DFT results

## hexagonal AgIn (P-6m2), biaxially strained by +2% in the (11-20) plane
GGA-PBEsol results
V/N: 20.0 A^3/atom

## monoclinic C2Hf3N2Zr3 (Pm)
r²SCAN results
V/N: 14.7 A^3/atom

## hexagonal In2SSe (P-6m2), biaxially strained by +2% in the (0001) plane
rev-vdW-DF2 results
V/N: 29.1 A^3/atom

## γ′-GaNi3
r²SCAN results
V/N: 11.1 A^3/atom

## VMoO5 (I4mm)
GGA-PBEsol results
V/N: 16.3 A^3/atom
observed: VMoO5 (P4/n): volume = 13.30 Å³/atom (diffraction)

## Cs4P2S5 (Cm)
GGA-PBEsol results
V/N: 35.6 A^3/atom

## trigonal Mo3NbS4Se4 (P3m1)
GFN1-xTB (tight binding) results
V/N: 18.2 A^3/atom

## trigonal O8Si3Zr (P3), at 1.5 gigapascals
MACE-MPA-0 (machine-learned potential) results
V/N: 17.7 A^3/atom

## tetragonal Fe9NiPd2 (P4/mmm)
MACE-MPA-0 (machine-learned potential) results
V/N: 12.6 A^3/atom

## rhombohedral Cl12Cs4GaNb (R-3m)
SevenNet-0 (machine-learned potential) results
V/N: 34.8 A^3/atom

## monoclinic AgAl (C2/m)
PET-OMat-S (machine-learned potential) results
V/N: 17.9 A^3/atom
observed: AgAl (R-3m): volume = 17.18 Å³/atom (diffraction)

## bcc aluminum
GGA-PBEsol results
V/N: 16.6 A^3/atom
observed: Al (Fm-3m): volume = 16.41 Å³/atom (diffraction)

## triclinic MnReS4 (P-1), under uniaxial strain of -0.75% in the [001] direction
MACE-MPA-0+D3(BJ) (machine-learned potential) results
V/N: 17.4 A^3/atom

## hexagonal NbS4W (P-6m2)
GFN1-xTB (tight binding) results
V/N: 16.8 A^3/atom

## monoclinic Ge5Si3 (Cm), biaxially strained by +0.5% in the (001) plane
GFN1-xTB (tight binding) results
V/N: 23.5 A^3/atom

## InGaP2 (Cm), at 1.5 GPa
PBE+D3 results
V/N: 23.0 A^3/atom

## orthorhombic AsN4ScY2 (Pmm2), at 4 gigapascals
GGA-PBE results
V/N: 15.2 A^3/atom

## orthorhombic Ga8Pb3 (Immm)
r²SCAN results
V/N: 22.5 A^3/atom

## KCrS2 (R-3m), -3.6% biaxial strain in the (0001) plane
r²SCAN results
V/N: 19.4 A^3/atom
observed: unstrained KCrS2 (R-3m): volume = 19.99 Å³/atom (diffraction)

## tetragonal AlFe2Mo (I4/mmm)
EAM (force field) results
remark: doubtful
V/N: 13.7 A^3/atom

## trigonal Pb2S6VZr (P-3m1)
GGA-PBE results
V/N: 24.6 A^3/atom

## monoclinic lithium thiogallate (P21), under uniaxial strain of +2.4% in the [100] direction
PET-OMAD-S (machine-learned potential) results
V/N: 20.1 A^3/atom
observed: unstrained LiGaS2 (Pna21): volume = 19.90 Å³/atom (diffraction)

## monoclinic PZT 60/40 (Cm), under uniaxial strain of +2% in the [100] direction
GGA-PBEsol results
V/N: 13.7 A^3/atom

## monoclinic N5Nb2Ta2V (C2/m), at 6 gigapascals
GGA-PBE results
V/N: 10.4 A^3/atom

## orthorhombic Si4TaTiW2 (Pmm2)
DFT-LDA results
V/N: 14.6 A^3/atom

## WO3 (Pm-3m)
GGA-PBE results
V/N: 14.1 A^3/atom
observed: WO3 (P21/c): volume = 13.22 Å³/atom (diffraction)

## hexagonal Ge3La2Ni4Zn3 (P6/mmm), biaxially strained by +2.4% in the (0001) plane
GGA-PBEsol results
V/N: 16.4 A^3/atom

## antifluorite magnesium silicide
r²SCAN results
V/N: 21.1 A^3/atom
observed: volume = 21.34 Å³/atom (diffraction)

## tetragonal ClGeI5Rb2 (I4mm), at 2 gigapascals
PET-MAD-S 1.6 (machine-learned potential) results
V/N: 35.0 A^3/atom

## orthorhombic barium hydride (Pnma), under uniaxial strain of -1.2% in the [100] direction
GGA-PBEsol results
V/N: 17.4 A^3/atom
observed: unstrained BaH2 (Pnma): volume = 18.54 Å³/atom (diffraction)

## monoclinic CoNi2PtSi4 (Pm)
GFN1-xTB (tight binding) results
remark: doubtful: it relaxed to a cell whose proportions differ from the given one's by over 8%
V/N: 14.0 A^3/atom

## monoclinic Fe3La2Ru3Si4 (P2/m), under uniaxial strain of -0.5% in the [010] direction
GGA-PBE results
V/N: 15.9 A^3/atom